compound	space group	system	functional	mean atomic volume [Å^3/atom]	expt.
BaZrN2	P4/nmm	-1.5% uniaxial strain along [001]	GGA-PBEsol	17.7	-
YTaO$_4$	Cmc2$_1$, orthorhombic	-1.5% axial strain in the [001] direction	PET-MAD-S 1.6+D3(BJ) (machine-learned potential)	12.8	unstrained YTaO4 (P2/c): volume = 12.22 Å³/atom (diffraction)